DFT results

When orthorhombic GeO6Si2 [C222] is calculated with MACE-MPA-0 (machine-learned potential), the volume is 14.8 Å³/atom.
When Al3InPAs3 [Pmm2] is calculated with PET-OMAD-S (machine-learned potential), the volume is 23.4 Å³/atom.
When tetragonal BaGeMg [P4/nmm] is calculated with MACE-MPA-0 (machine-learned potential), the volume is 29.2 Å³/atom. Experiment gives it a volume of 28.42 Å³/atom (diffraction).
When monoclinic AlAs3Ga3P [Cm] is calculated with DFT (PBEsol), the volume is 22.1 Å³/atom.
When cubic Cd4S3Te [P-43m] is calculated with DFT (PBEsol), the volume is 27.0 Å³/atom.
We ran DFT (PBE) on tetragonal perovskite BaO3Pb and found that its volume is 16.5 Å³/atom. In experiments on BaO3Pb (C2/m), the volume is 15.47 Å³/atom (diffraction).
When Cd4Mg3ZnTe8 [I-4m2] is calculated with RPBE, the volume is 36.5 Å³/atom.
When monoclinic AlIn4Sb5 [Cm] is calculated with r2SCAN meta-GGA, the volume is 33.9 Å³/atom.